First-principles data

Within DFT-PBE, Nb at the W position in WMoN2 in Pmm2 (1 out of 8) is found to have a lattice constant a of 2.874 Å, a lattice constant b of 2.874 Å, a lattice constant c of 4.990 Å, a mean distance from the doped site to its 6 nearest neighbours of 2.208 Å and a change in volume per atom of 0.290 %.

Within optB88-vdW, the (11-20) surface of ScHfSi in P63/mmc (9.3 Å film) is found to have a work function of 2.87 eV.

A neutral Mo vacancy in MoTaS4 in P-6m2 (24-atom cell) was studied in DFT (LDA), where its density of states within about 0.4 eV of the Fermi level equals 0.689 states/eV per atom.

A nanosheet of Sn3SSe5 in Cm (1 monolayer) was studied in r2SCAN+D3(BJ) (remark: doubtful), where its ionization potential equals 6.30 eV.

Within rev-vdW-DF2, P at the Te position (site 1 of 5) in Mo4S3Te5 in P3m1 (1 out of 15) is found to have a lattice constant a of 3.382 Å, a lattice constant c of 26.39 Å, a mean distance from the doped site to its 3 nearest neighbours of 2.457 Å and a change in volume per atom of -1.707 %.

A (001)-oriented surface of naquite (iron monosilicide) (13.3 Å thin film) was studied in LAK (remark: doubtful: it includes the strain energy of another functional's geometry), where its surface energy equals 2.64 J/m².

Within PET-OMat-S (machine-learned potential), the (100) surface of Cu2Sb-type MnAlGe in P4/nmm (7.7 Å film) is found to have a surface energy of 1.33 J/m².

a LiAg3Cl4(100) slab in C2/m (12.8 Å thin film) was studied in MS2 (remark: doubtful: it includes the strain energy of another functional's geometry), where its surface energy equals 0.24 J/m².

Ta4NbVC2N4 in P3m1 was studied in SCAN (remark: doubtful: it includes the strain energy of another functional's geometry), where its formation energy equals -0.94 eV per atom.

Al at the Si position in zinc blende SiGe (1 out of 16) was studied in PW91 (remark: doubtful: it includes the strain energy of another functional's geometry), where its substitution energy equals 0.17 eV.

Within HSE06@PBE, the (010) surface of diaspore (HAlO2) in Pnma (5.7 Å film) is found to have a computed band gap of 6.20 eV.

Within DFT-PBE, a neutral native Na interstitial in NaLiTaNbO6 in C2 (30-atom supercell) is found to have a net spin moment of the cell of 1 μB and a largest spin moment on one atom of 0.303 μB.

C54 titanium digermanide was studied in DFT-PBE, where its lattice constant a equals 5.069 Å, its lattice constant b equals 8.660 Å, its lattice constant c equals 8.828 Å, its density equals 6.621 g/cm³, its mean distance to the nearest neighbour equals 2.640 Å and its shortest distance between two atoms equals 2.640 Å. In experiments on it, a = 8.611, b = 5.031, c = 8.789 Å (powder XRD, on the paper's own axes) and the density is 6.69 g/cm³ (TiSi2 type, X-ray).

Within r2SCAN+rVV10, a RuNiSi2(100) slab in Pmn21 (9.0 Å thin film) is found to have a work function of 4.76 eV.

Within DFT-PBE, an orthorhombic chromium(III) vanadate(110) slab in Cmcm (9.2 Å thin film) is found to have a net magnetic moment of 0.50 μB per atom.

Within HSE06@PBE, a (11-20) film of CdZnO2 (about 8 Å thick (on the ordered crystal's own axes), with Hg for the outermost Cd) is found to have a computed smallest direct gap of 2.307 eV.

A neutral interstitial H atom in Si2CGe in P3m1 (vs. pure elements, 32 atoms/cell) was studied in SCAN (remark: doubtful: it includes the strain energy of another functional's geometry), where its formation energy equals 0.93 eV.

A (001) film of TaSi2 (about 9 Å thick, with Zr for the outermost Ta) was studied in DFT-PBE, where its work function equals 3.48 eV.

A neutral O vacancy (3-fold site) in Na2NbSbO6 in R3 (40-atom cell) was studied in DFT-PBE, where its computed widest gap near the Fermi level equals 1.824 eV and its computed gap between filled and empty levels equals 1.824 eV.

Within DFT-PBEsol, hcp elemental iron in P63/mmc (remark: doubtful) is found to have a lattice constant a of 2.428 Å, a lattice constant c of 3.838 Å, a density of 9.462 g/cm³, a mean distance to the nearest neighbour of 2.377 Å and a mean distance from Fe to its 12 nearest neighbours of 2.403 Å. Experimentally, Fe (cubic) has a density of 7.87 g/cm³.

Within DFT (r2SCAN), a Ru2CuAl6(100) slab in C2/m (4.2 Å thin film) is found to have a work function of 3.61 eV.

N at the O position in ilmenite cadmium metatitanate (doped with 16.7% nitrogen) was studied in DFT-PBE, where its net spin moment of the cell equals 1 μB and its largest spin moment on one atom equals 0.251 μB.

Within revPBE, a (111)-oriented surface of elemental rhodium (Rh) (10.9 Å thin film) is found to have a computed band gap of 0.00 eV. When bulk Rh (Fm-3m) is measured, the band gap is 0 eV (a metal, no gap).

Within DFT-PBEsol, Cd4HgTe5 in R3m is found to have a lattice constant a of 4.598 Å, a lattice constant c of 56.20 Å, a density of 6.236 g/cm³, a mean distance to the nearest neighbour of 2.813 Å and a shortest distance between two atoms of 2.811 Å.